Computed values

Q: What does DFT (PBEsol) give for IrIn (C2/m)?
A: The cell volume per atom is 18 Å^3/atom.

Task: estimate the RS-DDH result for Se substituting for S in AgCNS (Pnnm) (25% Se).
Answer: calculated largest gap near E<sub>F</sub> 4.247 eV and calculated energy gap between occupied and unoccupied states 4.247 eV
Experimentally, AgCNS (C2/c) has a band gap of 3.4 eV (powder, nanostructure, diffuse reflectance).

Q: What does HISS give for the (001) CoTeO<sub>3</sub> surface (Pnma) (7.9 Å thick film) (remark: not the ground state; doubtful: it includes the strain energy of another functional's geometry)?
A: The γ<sub>surf</sub> is 0.6 J/m2.

Q: What does GFN1-xTB (tight binding) give for Al<sub>6</sub>P<sub>5</sub>As (C2)?
A: The G<sub>H</sub> is 36.56 GPa, the E<sub>VRH</sub> is 93.34 GPa, the highest Γ-point phonon frequency of the simulation cell is 395.1 cm⁻¹, the Poisson's ratio ν<sub>H</sub> in the Hill approximation is 0.277, the calculated Vickers hardness (empirical relation) is 5.521 GPa and the longitudinal sound speed in the polycrystalline material is 6.842 km s⁻¹.

Q: What does DFT (r2SCAN) give for the (100) Ti<sub>2</sub>TaGe<sub>2</sub> surface (P4/mbm) (10.2 Å thick film)?
A: The mean distance to the closest neighbouring atom is 2.590 Å, the extent of the slab's atomic coordinates along the surface normal is 8.876 Å and the shortest interatomic distance is 2.535 Å.

Task: estimate the DFT (r2SCAN) result for Sn substituting for Sb in CdAlSbSe (R3m) (1 in 16).
Answer: substitution energy E<sub>sub</sub> 1.6 eV

Q: What does CHGNet 0.3.0 (machine-learned potential) give for B2 CaHg?
A: The cell volume per atom is 28 Å^3/atom.

Task: estimate the OFR2 result for a neutral gallium-on-zirconium antisite (GaZr) in ZrNi<sub>4</sub>Ga (F-43m) (24-atom supercell).
Answer: D(E) averaged from about 0.4 eV below to about 0.4 eV above E<sub>F</sub> 0.752 states/eV per atom

Task: estimate the DFT-LDA result for vacancy-ordered double perovskite Rb<sub>2</sub>TiBr<sub>6</sub>.
Answer: formation energy per atom -1.8 eV per atom
Experiment gives Rb2TiBr6 (Fm-3m) a formation enthalpy of -1517 kJ/mol.

Q: What does rev-vdW-DF2 give for the (111) MoZn<sub>3</sub> surface (Pm-3m) (8.8 Å thick film)?
A: The WF is 4.7 eV.

Task: estimate the DFT-LDA result for the (100) Rh<sub>4</sub>NiZn surface (C2/m) (13.0 Å thick film).
Answer: WF 5.4 eV

Task: estimate the r2SCAN+D3(BJ)-ATM result for GaAl2PSb2 (Cm).
Answer: calculated band gap 1.1 eV